According to rigid-ion Morse (force field), Ti3SrBa2O9 (No. 6) (remark: doubtful) has a volume per atom of 12.6 Å³ per atom. According to PET-OMAD-S (machine-learned potential), ordered CsSnCl1.5Br1.5 (No. 25) (+2.4% isotropic strain within the (001) plane) has an elastic strain energy of 4.193 meV atom⁻¹ and a mean in-plane stress σ∥ (positive = tensile) of 0.734 GPa. According to PBEsol, Al3Rh (No. 221) (+1% strain applied along the [111] axis) (remark: without LO-TO splitting) has an ω_max(Γ) of 372 cm-1. According to PBE, Cr2AgK3O8 (No. 164) (remark: without LO-TO splitting) has an ω_max(Γ) of 955 cm-1. At the PBEsol level, InNi2Sb (No. 4) (P = 6 GPa) shows a volume per atom of 15.2 Å³ per atom. At the BLYP level, delta3-molybdenum mononitride shows an electronic DOS in a window of about ±0.4 eV centered on the Fermi energy of 0.420 states/eV per atom. According to PBEsol, tetrataenite (FeNi) has an electronic DOS g(EF) of 0.627 states/eV per atom, an average electron speed at the Fermi level of 4.705 10⁵ m/s, a spin polarisation near the Fermi level of -28.96 % and a highest spin moment of any atom of 2.541 μB. In experiments on Fe0.5Ni0.5 (alloy, Fm-3m), the ordered moment is 2.6 μB (for Fe, neutron diffraction and magnetometry). At the PBEsol level, Fe2BiTiO6 (No. 146) (+1% isotropic strain within the (0001) plane) shows a unit cell dimension a of 5.322 Å, a lattice constant c of 13.88 Å, a crystal density of 6.796 g cm⁻³, a mean nearest-neighbour distance of 1.992 Å, a minimum distance from Fe to its nearest neighbors of 1.958 Å and a longest center-to-vertex distance in the Fe coordination polyhedron of 2.173 Å. At the revTPSS level, Ni3Co3FeMn (No. 115) shows an electronic DOS in a window of about ±0.2 eV centered on the Fermi energy of 0.956 states/eV per atom, a spin polarisation near the Fermi level of -38.60 % and a highest spin moment of any atom of 3.033 μB. According to LDA, PbGePAs (No. 160) has a calculated electronic band gap of 0.20 eV. At the MACE-MPA-0 (machine-learned potential) level, Ta3TiO8 (No. 10) shows a bulk modulus of 216 GPa. According to PBE, Al4Pd3Ag3La2 (No. 38) (-1.6% isotropic strain within the (100) plane) has a longest center-to-vertex distance in the La coordination polyhedron of 3.665 Å and a (100) out-of-plane strain of 1.363 %. According to PET-OMat-S (machine-learned potential), ordered NiGa0.25Al0.75 (No. 123) has a formation energy from the elements of -0.58 eV per atom. According to PBEsol, β-tin silicon (No. 141) (uniaxial strain ∥ [110]: +4.5%, transverse dimensions constant) has a mean nearest-neighbour distance of 2.526 Å, a minimum distance from Si to its nearest neighbors of 2.526 Å and a longest center-to-vertex distance in the Si coordination polyhedron of 2.648 Å. According to r²SCAN, alpha-scandium has a volume per atom of 25.0 Å³ per atom. In experiments on it, the volume is 24.97 Å³/atom (diffraction). At the PBEsol level, PbSi7C8 (P3m1) (at 5 GPa) shows a lowest optical-branch frequency at the BZ center (negative for an imaginary mode) of 58.09 cm-1.